Simulation summary

Cd3Sb2 (space group Pn-3m) was studied in SevenNet-l3i5 (machine-learned potential), where its atomic volume equals 32.8 Å³/atom. zirconium monogermanide (space group Cmcm) was studied in PET-MAD-S 1.6 (machine-learned potential), where its atomic volume equals 18.9 Å³/atom. Au6CoSi (space group P4/mmm) was studied in LDA, where its D(E) averaged from about 0.4 eV below to about 0.4 eV above EF equals 0.778 states/eV per atom and its highest spin moment of any atom equals 1.426 Bohr magnetons. GaBN2 (space group P-6m2) was studied in rev-vdW-DF2, where its single-crystal elastic constant C33 equals 27.62 GPa, its single-crystal elastic constant C44 equals 12.35 GPa and its isotropic Poisson ratio (VRH) equals 0.364. Within rSCAN, CoFe (space group Pm-3m) (+2% uniaxial strain along [111], other dimensions held) is found to have a magnetic moment of 2.41 μB/atom. As measured, unstrained CoFe (Pm-3m) has a saturation moment per atom of 2.5 μB (0 K). GeSc2Se2Te2 (space group I-4m2) (-0.8% biaxial strain in the (001) plane) was studied in r2SCAN, where its energy difference ΔE with respect to the unstrained lattice equals 1.796 meV atom⁻¹ and its ⟨σ∥⟩ (tension positive) equals -1.297 GPa. Within PBE, ordered PdGe0.125Si0.875 (space group Pm) is found to have a D(E) averaged from about 0.4 eV below to about 0.4 eV above EF of 0.278 states/eV per atom. boron monoarsenide (space group F-43m) (on the lattice of BP) was studied in r2SCAN, where its ε∞ (isotropic average) equals 8.889, its long-wavelength refractive index n∞ averaged over polarisation directions equals 2.981 and its optical anisotropy Δn (ne − no) equals 0.000. As measured, unstrained BAs (zincblende, F-43m) has a refractive index of 3.29 (298 K). Ba2O6RuTi (space group Fm-3m) was studied in PBEsol, where its formation energy per atom equals -2.56 eV atom⁻¹. BrCl5K2Os (space group I4mm) (+1.5% biaxial strain in the (001) plane) was studied in PBE, where its magnetic moment equals 0.22 μB/atom. Within PBE, AsCuHg (space group P4/nmm) (at 6 GPa) is found to have a unit-cell edge length a of 3.855 Å, a lattice constant c of 7.154 Å, a density of 10.59 g/cm³, a mean nearest-neighbour distance of 2.476 Å, a shortest Hg–X distance (X in the first shell) of 2.726 Å and a maximum first-shell bond length around mercury of 2.831 Å. GeZr2TiO8 (space group I-4) (on the lattice of HfZr2TiO8) was studied in WC, where its electron band mass equals 2.38 m_0. Within PBEsol, ordered MgS0.25Se0.25Te0.5 (space group P3m1) is found to have a formation energy per atom of -1.03 eV atom⁻¹. Within r2SCAN, Ga3N2P (space group P3m1) is found to have a unit-cell edge length a of 3.400 Å, a lattice constant c of 16.88 Å, a density of 5.271 g/cm³, a mean nearest-neighbour distance of 2.027 Å, a shortest N–X distance (X in the first shell) of 1.946 Å and a maximum first-shell bond length around nitrogen of 2.049 Å. beta-Zn2V2O7 (space group C2/m) was studied in PBEsol (remark: doubtful), where its direction-averaged hole mass mh (harmonic mean) equals 2.395 m_0. Within LDA, B3 aluminium antimonide is found to have an atomic volume of 28.8 Å³/atom. Measurements on it find a volume of 28.86 Å³/atom (diffraction). As2PbRu (space group R3m) (at 4 GPa) was studied in PBEsol, where its atomic volume equals 23.6 Å³/atom. Within LDA, PbZn4S5 (space group I-4m2) is found to have an atomic volume of 21.0 Å³/atom. Within PBE, Al7Co3Ti6 (space group Pmm2) (+2.4% shear strain between [100] and [010]) is found to have a D(E) averaged from about 0.4 eV below to about 0.4 eV above EF of 0.916 states/eV per atom, a spin polarisation in the vicinity of the Fermi level of 1.44 %, a highest spin moment of any atom of 0.331 Bohr magnetons, an energy difference ΔE with respect to the unstrained lattice of 2.694 meV atom⁻¹ and a shearing stress of 2.431 GPa. Within PET-OMAD-S (machine-learned potential), Al2InP3 (space group Imm2) (on the lattice of InAl2As3) is found to have a Hill shear modulus of 35.33 GPa and a Young's modulus E in the Hill approximation of 84.56 GPa. Within PBE, GeHfNbO8Si (space group I-4m2) is found to have a D(E) averaged from about 0.4 eV below to about 0.4 eV above EF of 0.293 states/eV per atom. Within Tersoff (force field), ordered Ge0.125Si0.875 (space group R3m) (-3% uniaxial strain along [0001]) is found to have an atomic volume of 20.0 Å³/atom. Within GFN1-xTB (tight binding), Pb3Te4Zn (space group R-3m) is found to have a bulk modulus B0 of 78 GPa. Within r2SCAN, open-framework Si (Si24) (space group Cmcm) is found to have a theoretical minimum direct band gap of 0.741 eV. As measured, Si (Cmcm) has a smallest direct gap of 1.51 eV (single crystal, optical absorption).